Simulation summary

- 4H-Ge (P63/mmc), -2.4% uniaxial strain along [11-20]: SG4 volume 22.3 Å³ per atom; vs expt.: unstrained Ge (Fd-3m): volume 22.63 Å³/atom (298 K, diffraction)
- RbZn₄P₂Bi (R-3m): hybrid DFT (HSE06) volume 23.8 Å³ per atom
- ordered CaSn₀.₅Ge₀.₅As₂ (I-4): DFT (r2SCAN) volume 27.6 Å³ per atom
- YAu₂Ge₂ (I4/mmm): PET-OMAD-S (machine-learned potential) volume 19.4 Å³ per atom